DFT results

With OFR2, we obtain for tetragonal AlHfIn2 [I-4m2, No. 119] a volume of 20.0 Å³ per atom. Calculations on orthorhombic GeTe2 [Pbcn, No. 60] with r2SCAN yield a volume of 31.1 Å³ per atom. With r2SCAN, we obtain for tetragonal CuKNa2O2 [I4/mmm, No. 139] a volume of 16.2 Å³ per atom. Calculations on tetragonal AgCaO4Sb [I-4, No. 82] with vdW-DF-cx (remark: doubtful: it relaxed to a cell whose proportions differ from the given one's by over 8%) yield a volume of 18.5 Å³ per atom. With r2SCAN, we obtain for orthorhombic GeSr2Zn3 [Pmm2, No. 25] a volume of 25.0 Å³ per atom. With optPBE-vdW, we obtain for hexagonal AlAuHf [P-62m, No. 189] a volume of 18.5 Å³ per atom. Calculations on rhombohedral La2SbTe [R3m, No. 160] with rSCAN yield a volume of 35.2 Å³ per atom. Calculations on hexagonal BrHOSr [P6_3mc, No. 186] with AM05 yield a volume of 20.1 Å³ per atom. Calculations on tetragonal AsCuMn [P4/nmm, No. 129] (-3% biaxial strain parallel to (001)) with HSE06 (remark: not the ground state; doubtful: it relaxed to a cell whose proportions differ from the given one's by over 8%) yield a volume of 15.7 Å³ per atom. With r2SCAN, we obtain for orthorhombic Cl3In2Na [Immm, No. 71] a volume of 28.6 Å³ per atom. Calculations on orthorhombic Au2BaSnTe4 [I222, No. 23] with PET-OMat-S (machine-learned potential) yield a volume of 36.2 Å³ per atom. With r²SCAN+D4, we obtain for AgAlSiS4 [I-4] (+1% biaxial strain in the (001) plane) a volume of 21.9 Å³ per atom. With EAM (force field), we obtain for ZrTi [P-3m1] (4 + 4 superlattice) a volume of 20.7 Å³ per atom. Calculations on orthorhombic As2BaCuSr [Cmc2_1, No. 36] with BEEF-vdW (remark: doubtful: it relaxed to a cell whose proportions differ from the given one's by over 8%) yield a volume of 30.1 Å³ per atom. With PBEsol, we obtain for rhombohedral AlCuO6Sn2 [R3, No. 146] (at p = 8 GPa) a volume of 10.4 Å³ per atom. Calculations on monoclinic Cu2GeS3SeZn [Cm, No. 8] with r²SCAN+rVV10 yield a volume of 19.0 Å³ per atom. With PET-MAD-S 1.6 (machine-learned potential), we obtain for monoclinic Au2Ba4OS7Sr [Cm, No. 8] a volume of 26.4 Å³ per atom. With LDA, we obtain for tetragonal NiPt2Ta [I-4m2, No. 119] a volume of 14.1 Å³ per atom. With HSEsol, we obtain for tetragonal AuInSn [P4/nmm, No. 129] a volume of 22.3 Å³ per atom. Calculations on Pd [Cmcm] with PET-MAD-S 1.6 (machine-learned potential) yield a volume of 14.9 Å³ per atom. Measurements on Pd (Fm-3m) find a volume of 14.75 Å³/atom (diffraction). With PBEsol, we obtain for tetragonal AgAu [I4_1/amd, No. 141] a volume of 16.8 Å³ per atom. With PBEsol, we obtain for cubic CaZn2 [Fd-3m, No. 227] a volume of 19.1 Å³ per atom. Calculations on ScNi2Si2 [Fmmm] with PBEsol yield a volume of 13.6 Å³ per atom. With vdW-DF-cx, we obtain for tetragonal AgAl4 [I4/mmm, No. 139] a volume of 16.4 Å³ per atom.